DFT results

GFN1-xTB (tight binding) predicts that 3C-GaP has an atomic volume of 22.5 Å³/atom. Experiment gives it a volume of 20.24 Å³/atom (diffraction).
DFT (PBEsol) predicts that rhombohedral Lu2C3N6 (R32) has an atomic volume of 15.0 Å³/atom. Experimentally, it has a volume of 15.16 Å³/atom (293 K, diffraction).
hybrid DFT (HSE06) gives cubic RhNiCuGa (F-43m) an atomic volume of 12.3 Å³/atom.
PET-MAD-S 1.6 (machine-learned potential) predicts that tetragonal Mg3BN3 (P4/mmm) has an atomic volume of 10.7 Å³/atom. When Mg3BN3 (P63/mmc) is measured, the volume is 12.46 Å³/atom (diffraction).
DFT (PBEsol) gives monoclinic Pd5Al (C2/m) an atomic volume of 14.4 Å³/atom.
HSE06+D3(BJ) gives triclinic Sb3AsO4F4 (P1) an atomic volume of 16.9 Å³/atom.
DFT (PBEsol) predicts that ferroelectric LiTaO3 (R3c) (+0.8% biaxial strain in the (10-10) plane) has an atomic volume of 10.6 Å³/atom. Experiment gives unstrained LiTaO3 (R3c) a volume of 10.57 Å³/atom (293 K, diffraction).
r²SCAN+D4 gives monoclinic Mg2Hg4Se5S (Cm) an atomic volume of 27.4 Å³/atom.